Within r2SCAN+U, AgCrOF4 (space group P-1) is found to have a net moment of 0.14 μB/atom. Within r2SCAN, AgCuVO₄ (space group Pnma, orthorhombic) is found to have a net moment of 0.00 μB/atom. Zn₂Fe₃CrO₈ (space group R-3m, rhombohedral) was studied in r2SCAN+U, where its net moment equals 0.86 μB/atom. SrLaVO₄ (space group I4mm, tetragonal) was studied in r2SCAN+U, where its net moment equals 0.00 μB/atom. U(HPO₃)₂ (space group P-3m1, trigonal) was studied in r2SCAN+rVV10, where its net moment equals 0.00 μB/atom. Within r2SCAN, Mn₂Ru(CN)₆ (space group P-31m, trigonal) is found to have a net moment of 0.00 μB/atom. Ca₂TaVO₆ (space group P2₁/c, monoclinic) was studied in r2SCAN+U, where its net moment equals 0.00 μB/atom. Within r2SCAN, RbCaFe₄As₄ (space group P4/mmm, tetragonal) is found to have a net moment of 0.00 μB/atom. Within r2SCAN, Cu2PO4 (space group P-1) is found to have a net moment of 0.01 μB/atom. CsMnP (space group P4/nmm, tetragonal) was studied in r2SCAN+rVV10, where its net moment equals 0.00 μB/atom. Within r2SCAN+U, gamma-LiFeO₂ is found to have a net moment of 0.00 μB/atom. SrCu₂O₃ (space group Cmmm, orthorhombic) was studied in r2SCAN, where its net moment equals 0.00 μB/atom. Within r2SCAN, TlCr₂V₃S₈ (space group Cm, monoclinic) is found to have a net moment of 0.29 μB/atom. Within r2SCAN+rVV10, Mn₃Si₂Te₆ (space group P-31c, trigonal) is found to have a net moment of 0.45 μB/atom. pyrochlore Eu₂Sn₂O₇ was studied in r2SCAN, where its net moment equals 1.09 μB/atom. BaCo(CO₃)₂ (space group P-1, triclinic) was studied in r2SCAN+U, where its net moment equals 0.00 μB/atom. Within r2SCAN, BaCuO₂ (space group Cmcm, orthorhombic) is found to have a net moment of 0.00 μB/atom. MnPd3O6 (space group Cmmm) was studied in r2SCAN+U, where its net moment equals 0.00 μB/atom. Within r2SCAN+rVV10, CeP (space group Fm-3m, cubic) is found to have a net moment of 0.44 μB/atom. Na₂Co(SeO₄)₂·2H₂O (space group P-1, triclinic) was studied in r2SCAN+U, where its net moment equals 0.00 μB/atom. Within r2SCAN+rVV10, Y₆CoBr₁₀ (space group P-1, triclinic) is found to have a net moment of 0.00 μB/atom. Within r2SCAN+U, MnSn(BO₃)₂ (space group R-3, rhombohedral) is found to have a net moment of 0.00 μB/atom. When it is measured, the saturation moment per atom is 0.502 μB (powder, in a saturating field, 1.8 K, saturation magnetization in fields up to 14 T). Within r2SCAN+U, Ca2NiRuO6 (space group C2/m) is found to have a net moment of 0.40 μB/atom. Ba2FeReO6 (space group I4/mmm) was studied in r2SCAN+U, where its net moment equals 0.30 μB/atom. In the lab, Ba2FeReO6 (I4/mmm) shows a saturation moment per atom of 0.3 μB (high-field magnetization). Ca₂BiCrO₆ (space group Cmc2₁, orthorhombic) was studied in r2SCAN+U, where its net moment equals 0.10 μB/atom. Ca₉In₃O₂ (space group C2/m, monoclinic) was studied in r2SCAN, where its net moment equals 0.03 μB/atom. Within r2SCAN, CaGd₂O₄ (space group Fd-3m, cubic) is found to have a net moment of 0.00 μB/atom. Cu₄NiSi₂S₇ (space group P1, triclinic) was studied in r2SCAN, where its net moment equals 0.00 μB/atom. MnTiO₄ (space group P2₁/c, monoclinic) was studied in r2SCAN+U, where its net moment equals 0.00 μB/atom. Y₂MnFeO₆ (space group P2₁/c, monoclinic) was studied in r2SCAN+U, where its net moment equals 0.00 μB/atom. Within r2SCAN+U, BaCeI₄ (space group C2/c, monoclinic) is found to have a net moment of 0.00 μB/atom. CuTi₂O₅ (space group C2/c, monoclinic) was studied in r2SCAN, where its net moment equals 0.00 μB/atom.